Calculated properties

L12 Co3Ta (Pm-3m, cubic)
functional: r2SCAN meta-GGA
cell volume per atom: 11.7 Å3/atom
observed: volume = 12.36 Å³/atom (diffraction)

Br2HfO (R3m, rhombohedral), at 0.5 GPa
functional: DFT-LDA
cell volume per atom: 19.0 Å3/atom

Ge2PbPt2 (P6_3/mmc, hexagonal)
functional: r²SCAN+SOC
cell volume per atom: 19.7 Å3/atom

Cl2HY (P6_3/mmc, hexagonal), +1% uniaxial strain along [1-100]
functional: HSE06+D3(BJ)
cell volume per atom: 18.9 Å3/atom

Br4ClInK2 (I4mm, tetragonal)
functional: DFT (PBEsol)
cell volume per atom: 34.8 Å3/atom

AgBiBr6Cs2 double perovskite, -1.2% biaxial strain in the (001) plane
functional: PET-OMat-S (machine-learned potential)
cell volume per atom: 37.5 Å3/atom

CoIrNi5 (I4mm, tetragonal)
functional: DFT (PBEsol)
cell volume per atom: 11.0 Å3/atom

Pb3SnS2Se2 (Pmm2), +1.5% uniaxial strain along [100]
functional: PET-OMAD-S (machine-learned potential)
cell volume per atom: 26.7 Å3/atom

InGe2Te3 (Immm), +3% biaxial strain in the (001) plane
functional: r2SCAN meta-GGA
cell volume per atom: 28.8 Å3/atom

LiRhSbSc (F-43m, cubic)
functional: r2SCAN meta-GGA
cell volume per atom: 16.4 Å3/atom

Li2O3Rh (Immm, orthorhombic)
functional: r2SCAN meta-GGA
cell volume per atom: 8.7 Å3/atom

CoGeZr (P6_3/mmc, hexagonal)
functional: r2SCAN meta-GGA
cell volume per atom: 15.5 Å3/atom

Cu3Na3P2S8 (P1, triclinic)
functional: DFT (PBEsol)
cell volume per atom: 19.8 Å3/atom

montroydite (HgO) (Pnma, orthorhombic), +1.5% uniaxial strain along [100]
functional: rev-vdW-DF2
cell volume per atom: 16.7 Å3/atom
observed: unstrained HgO (Pnma): volume = 16.07 Å³/atom (diffraction)

tetrataenite (FeNi), at 8 GPa
functional: DFT (PBEsol)
cell volume per atom: 10.4 Å3/atom
observed: FeNi (P4/mmm) at ambient pressure: volume = 11.49 Å³/atom (diffraction)

Ba3Ga2O6 (R-3c, rhombohedral)
functional: HSE06 hybrid DFT
cell volume per atom: 18.1 Å3/atom

NbRh (P2/m, monoclinic)
functional: DFT (PBEsol)
cell volume per atom: 15.3 Å3/atom
observed: NbRh (P4/mmm): volume = 15.38 Å³/atom (diffraction)

InMn4NiSe8 (F-43m, cubic)
functional: DFT (PBEsol)
cell volume per atom: 20.3 Å3/atom

As5In6P (C222, orthorhombic), +1% biaxial strain in the (100) plane
functional: DFT (PBEsol)
cell volume per atom: 27.8 Å3/atom

GeO4Sn (Cmmm, orthorhombic), +1.2% biaxial strain in the (100) plane
functional: TPSS
cell volume per atom: 11.1 Å3/atom

Mo2STe3 (Pm, monoclinic)
functional: rev-vdW-DF2
cell volume per atom: 23.9 Å3/atom

BiLa2O2 (I4/mmm, tetragonal)
functional: vdW-DF3-opt1
cell volume per atom: 23.0 Å3/atom

Ca2TaO3 (Immm), at 8 GPa
functional: PET-OMat-S (machine-learned potential)
cell volume per atom: 11.8 Å3/atom

MoNb4Ta2 (C2/m, monoclinic), at 3 GPa
functional: r2SCAN meta-GGA
cell volume per atom: 17.4 Å3/atom

Ba3O6Ta (C2/m, monoclinic)
functional: MACE-MPA-0 (machine-learned potential)
cell volume per atom: 18.1 Å3/atom

RhPdNi2Ge2 (P4mm)
functional: r2SCAN meta-GGA
cell volume per atom: 13.2 Å3/atom

In2Si2O7 (Fd-3m)
functional: r2SCAN meta-GGA
cell volume per atom: 9.6 Å3/atom
observed: In2Si2O7 (C2/m): volume = 11.89 Å³/atom (300 K, diffraction)

C3HfNbW (P3m1, trigonal)
functional: mBEEF
cell volume per atom: 11.1 Å3/atom

GeSn (C2/m, monoclinic), -1.6% biaxial strain in the (001) plane
functional: DFT (PBEsol)
cell volume per atom: 27.9 Å3/atom

Ag4S6SeTeTl4 (P1, triclinic), +2.4% uniaxial strain along [001]
functional: SevenNet-0 (machine-learned potential)
cell volume per atom: 27.9 Å3/atom

Fe3S4 (R-3m)
functional: rVV10
cell volume per atom: 15.2 Å3/atom
observed: volume = 17.13 Å³/atom (diffraction)

BiSc4SnTe2 (P2/m, monoclinic)
functional: HSE06 hybrid DFT
cell volume per atom: 25.8 Å3/atom